{"compound": "lithium iodide", "space_group": "P63/mmc", "method": "GGA-PBE", "remark": "without LO-TO splitting", "highest-frequency Γ mode without LO–TO splitting [cm⁻¹]": 323, "experiment": "LiI (Fm-3m): highest zone-centre phonon 144 cm⁻¹ (film, far-infrared transmission)"}
{"compound": "T′-phase lanthanum copper oxide", "method": "optB88-vdW", "calculated energy band gap [eV]": 0.00}
{"compound": "BaFe2HfO6", "space_group": "R3", "method": "MACE-MPA-0 (machine-learned potential)", "remark": "without LO-TO splitting", "highest-frequency Γ mode without LO–TO splitting [cm⁻¹]": 632}
{"compound": "TiTaRu2", "space_group": "Fm-3m", "system": "on the lattice of TiTaMo2", "method": "r2SCAN meta-GGA", "mean Fermi velocity ⟨vF⟩ [10⁵ m/s]": 3.173}
{"compound": "ordered Sn0.25Ge0.375Si0.375", "space_group": "Cm", "method": "PET-MAD-S 1.6 (machine-learned potential)", "mean atomic volume [Å3/atom]": 24.6}
{"compound": "Pt3S3SeTe2", "system": "isolated sheet", "method": "HSE06 hybrid DFT", "remark": "doubtful", "electron affinity χ [eV]": 3.70}
{"compound": "CuScTe2", "space_group": "R-3m", "method": "GGA-PBE", "ΔEf [eV per atom]": -0.62}
{"compound": "Li2O6TeTi", "space_group": "R3", "system": "on the lattice of Li2ZrTeO6", "method": "DFT-LDA", "average electron effective mass [m0]": 0.95}
{"compound": "rock-salt gallium mononitride", "space_group": "Fm-3m", "method": "DFT-LDA", "mean atomic volume [Å3/atom]": 9.3, "experiment": "GaN (P63mc): volume 11.52 Å³/atom (diffraction)"}
{"compound": "Bi5S6Sb", "space_group": "P3m1", "method": "r2SCAN+rVV10", "remark": "doubtful: it includes the strain energy of another functional's geometry", "ΔEf [eV per atom]": -0.34}
{"compound": "Au4Cd6Rb", "space_group": "P-6m2", "method": "PET-OMat-S (machine-learned potential)", "lowest optical phonon frequency at Γ (imaginary shown as negative) [cm⁻¹]": 33.35}
{"compound": "GeNiPtSi", "space_group": "Pm", "method": "MACE-MPA-0 (machine-learned potential)", "bulk elastic modulus [GPa]": 151}